Simulation summary

When Ga2Cu2ZrLa (P-6m2) is calculated with HSE, the theoretical band-gap energy is 0.0 eV. When rock-salt ZrN (Fm-3m) (uniaxial [001] strain of -2.4%) is calculated with HSEsol, the theoretical band-gap energy is 0.0 eV. As measured, unstrained ZrN (Fm-3m) has a band gap of 0 eV (a metal, no gap). We ran HSE on cristobalite-type PNO (I212121) (biaxial ε∥ = +1%, (010) plane) and found that its theoretical band-gap energy is 6.9 eV. We ran sX-LDA on GaAuZr (F-43m) and found that its theoretical band-gap energy is 0.4 eV. When In2AlYF8 (P-1) is calculated with GGA-PBEsol, the theoretical band-gap energy is 2.7 eV. We ran r²SCAN on Be2GePbP4 (I-4) and found that its theoretical band-gap energy is 0.3 eV. We ran DD-PBE0 on MoCaO4 (Cmcm) and found that its theoretical band-gap energy is 6.3 eV. Experimentally, MoCaO4 (I41/a) has a band gap of 3.87 eV (powder, optical band gap). When Au6PdCd (I4/mmm) is calculated with HSE, the theoretical band-gap energy is 0.0 eV. When Pb2Cd3SSe4 (Imm2) is calculated with HSE, the theoretical band-gap energy is 1.1 eV. We ran LAK on AgTi6Sb2 (P-62m) and found that its theoretical band-gap energy is 0.0 eV. When Sn3Si7 (I-4m2) (+3% uniaxial strain along [110]) is calculated with HSE, the theoretical band-gap energy is 0.0 eV. We ran HSE on ZnAg2SiO4 (Pc) and found that its theoretical band-gap energy is 2.2 eV. When GeSi2 (Imma) (uniaxial [010] strain of +0.5%) is calculated with GGA-PBEsol, the theoretical band-gap energy is 0.4 eV. When LaAu2Zn2 (I4/mmm) (+0.5% uniaxial strain along [001]) is calculated with HISS+SOC, the theoretical band-gap energy is 0.0 eV. When In7PAs6 (R3m) is calculated with r²SCAN, the theoretical band-gap energy is 0.2 eV. We ran DFT-LDA on Nb2Hf (P-6m2) and found that its theoretical band-gap energy is 0.0 eV. We ran HSE on Hf3CO2 (I4/mmm) (on the lattice of Hf3CN2) and found that its theoretical band-gap energy is 0.0 eV. When ordered Cd0.5Zn0.5S (R3m) is calculated with HSE, the theoretical band-gap energy is 2.4 eV. We ran DFT-LDA on Ta7Ir (I4/mmm) and found that its theoretical band-gap energy is 0.0 eV. When Mg2SiO4 (Cmc21) (biaxial ε∥ = -1.2%, (001) plane) is calculated with DFT-LDA, the theoretical band-gap energy is 5.0 eV. Experiment gives unstrained Mg2SiO4 (forsterite, Pnma) a band gap of 8.8 eV (298 K, approximate value). When ordered Al0.75In0.25Sb (P-43m) is calculated with B3PW91, the theoretical band-gap energy is 1.9 eV. When Ti2BiNaO6 (Pmm2) is calculated with vdW-DF, the theoretical band-gap energy is 2.8 eV. As measured, Na0.5Bi0.5TiO3 (alloy, R3c) has an optical gap of 3.03 eV (ceramic, UV-visible). When SiH3Br (Cmc21) (at p = 4 GPa) is calculated with PBE0, the theoretical band-gap energy is 6.1 eV. When ordered In0.5Al0.5N (I-42d) (uniaxial [001] strain of -1%) is calculated with BEEF-vdW, the theoretical band-gap energy is 1.3 eV. When In0.5Al0.5N (alloy, wurtzite, P63mc) is measured, the optical gap is 2.56 eV (film, sputtered on sapphire, degenerate n-type 10^20-10^21 cm-3, Burstein-Moss shifted).